First-principles data

NiPdTe (space group Pnma) | DFT-r2SCAN | atomic volume 17 Å³/atom
awaruite (FeNi₃) | DFT-r2SCAN | atomic volume 11 Å³/atom; vs experiment: volume = 11.14 Å³/atom (diffraction)
Zr3Ge2 (space group P4/mbm) | DFT-r2SCAN | atomic volume 20 Å³/atom
Hf₂In (space group I4/mcm) | r²SCAN+rVV10 | atomic volume 22 Å³/atom
BiSbTe3 (space group R3m) | r²SCAN+rVV10 | atomic volume 34 Å³/atom
CuV(PO4)2 (space group P21/m) | r²SCAN+U | atomic volume 11 Å³/atom
GaPt (space group P6₃/mmc) | DFT-PBEsol | atomic volume 17 Å³/atom
CdHg₂S₂Se (space group Imm2) | r²SCAN+rVV10 | atomic volume 26 Å³/atom
Sb2S (space group Pmmn) | optB86b-vdW | atomic volume 32 Å³/atom
åkermanite (Ca₂MgO₇Si₂) | DFT-r2SCAN | atomic volume 13 Å³/atom; vs experiment: volume = 12.81 Å³/atom (300 K, diffraction)
Ag₂S₄SiZn (space group Pc) | r²SCANh | atomic volume 21 Å³/atom
Ba₇O₁₆Ti (space group Cm) | DFT-PBEsol | atomic volume 16 Å³/atom
B₄CrY (space group Pbam) | DFT-r2SCAN | atomic volume 10 Å³/atom; vs experiment: volume = 9.87 Å³/atom (diffraction)
C1b CoMnSb | DFT-r2SCAN | atomic volume 17 Å³/atom
As₃Sr₂Zn₂ (space group C2/m) | r²SCAN+rVV10 | atomic volume 24 Å³/atom; vs experiment: volume = 23.86 Å³/atom (173 K, diffraction)
Co₂InTb₂ (space group Cmmm) | DFT-r2SCAN | atomic volume 21 Å³/atom
alpha-O₈S₂Zr | DFT-r2SCAN | atomic volume 12 Å³/atom; vs experiment: volume = 11.60 Å³/atom (diffraction)
YSb24As7S48 (space group Cm), no spin | r²SCAN+D4 | atomic volume 24 Å³/atom
Cd₂NZr₄ (space group Fd-3m) | r²SCAN+rVV10 | atomic volume 19 Å³/atom
L10 CoPt | r²SCAN+rVV10 | atomic volume 13 Å³/atom; vs experiment: volume = 13.34 Å³/atom (diffraction)
V3Al2C (space group P4132) | DFT-r2SCAN | atomic volume 12 Å³/atom
Al₃₂C (space group Pm-3m), non-spin-polarized | DFT-r2SCAN | atomic volume 16 Å³/atom
Cd2SnGeP4 (space group I-4) | DFT-r2SCAN | atomic volume 24 Å³/atom
AlCuEr₂ (space group Fm-3m) | r²SCAN+rVV10 | atomic volume 21 Å³/atom